DFT results

[DFT-PBE] beta-TaNO (001) surface (space group P2_1/c, No. 14), 7.7 Å slab: electron affinity χ = 4.99 eV
[DFT-PBEsol] GaInO3 (space group R-3): mean atomic volume = 11.1 Å³/atom [measured: GaInO3 (P63/mmc): volume = 11.42 Å³/atom (diffraction)]
[MACE-MPA-0 (machine-learned potential)] orthorhombic CaCO3 (space group Pnma, No. 62): E_f = -2.45 eV atom⁻¹ [measured: formation enthalpy = -1207.8 kJ/mol, or -2.5036 eV/atom (aragonite, single crystal, 298 K)]
[PET-OMat-S (machine-learned potential)] MoS2, As substitutional on S (As_S) in a sheet, 1/24 substitution: substitution energy E_sub = 1.38 eV
[DFT (r2SCAN)] cubic Mn3Si (110) surface (space group Fm-3m, No. 225), 8.0 Å slab: net magnetic moment μ = 1.94 μB per atom
[r2SCAN+D3(BJ)] trigonal Al4TeSeS2 (space group P3m1, No. 156), neutral missing S atom (V_S) (site 2 of 2), periodic cell with 72 atoms: mean outward NN displacement Δr around the defect = -0.163 Å, maximum change in position of a host atom = 0.173 Å
[DFT (LDA)] cubic AuSn2 (111) surface (space group Fm-3m, No. 225), 7.7 Å slab: D(E) averaged from about 0.2 eV below to about 0.2 eV above EF = 0.448 states/eV per atom
[MACE-MPA-0 (machine-learned potential)] PtNiCuAl3 (space group R3m), Au substituting for Ni, 1 in 4: substitution energy E_sub = -0.25 eV